Compound & Space group & Case & Theory & Remark & Result & experiment \\
\hline
Cs2LiIrC6N6 & Fm-3m, no. 225 & +1.2% equibiaxial strain in (001) & MACE-MPA-0 (machine-learned potential) & - & average volume per atom 20 Å³/atom & unstrained Cs2LiIrC6N6 (Fm-3m): volume 19.25 Å³/atom (diffraction) \\
ordered Ge2.5Si0.5N4 & Pm, no. 6 & -1.2% equibiaxial strain in (001) & DFT-PBEsol & - & energy relative to the unstrained structure 3.996 meV/atom; ⟨σ∥⟩ (tension positive) -4.481 GPa & - \\
IrCu2 & I4/mmm, no. 139 & - & DFT-PBE & - & average volume per atom 13 Å³/atom & - \\
MgSn3O4 & P4mm & - & DFT-PBEsol & - & CBM effective mass 0.46 mₑ & - \\
ordered CaZr0.5Ti0.5O3 & Pmm2, no. 25 & - & DFT-PBEsol & - & computed smallest valence-to-conduction band gap at the same k-point 3.132 eV & - \\
cubic perovskite rubidium germanium triiodide & - & P = 1 GPa & HSE06@PBE & - & computed band-gap energy 0.9 eV & - \\
CaMn2SbBi & P3m1, no. 156 & +1.6% uniaxial deformation along [11-20], cell otherwise fixed & DFT (LDA) & doubtful & DOS near EF (about ±0.2 eV) 0.483 states/eV per atom & - \\
rhenium (Re) & Fm-3m, no. 225 & - & rSCAN & - & K0 395 GPa & Re (hcp, P63/mmc): bulk modulus 372 GPa \\
ScYAlN3 & I4mm & - & PET-MAD-S 1.6+D3(BJ) (machine-learned potential) & - & average volume per atom 12 Å³/atom & - \\
Li2La2Cr3O10 & Immm, no. 71 & - & PBE+U & - & ΔHf -2.6 eV per atom & - \\
Bi2Se2Te & - & sheet, +1% biaxial strain in its plane & HSE06@PBE & - & ionization energy 6.3 eV & - \\
Mn2FeNi & P4/mmm, no. 123 & -2.25% [110] uniaxial strain & DFT-r2SCAN & - & magnetization M 2.2 μB/atom & - \\
PbZn2PAs & P4mm & - & DFT-PBE & - & ΔHf 0.0 eV per atom & - \\
niobium monophosphide (NbP) & I4_1md, no. 109 & - & DFT-PBEsol & - & average volume per atom 16 Å³/atom & - \\
HgSiO3 & R32 & - & r2SCAN+D3(BJ) & - & CBM effective mass 0.20 mₑ & - \\
Zn2N & R-3m, no. 166 & - & DFT (LDA) & - & average volume per atom 11 Å³/atom & - \\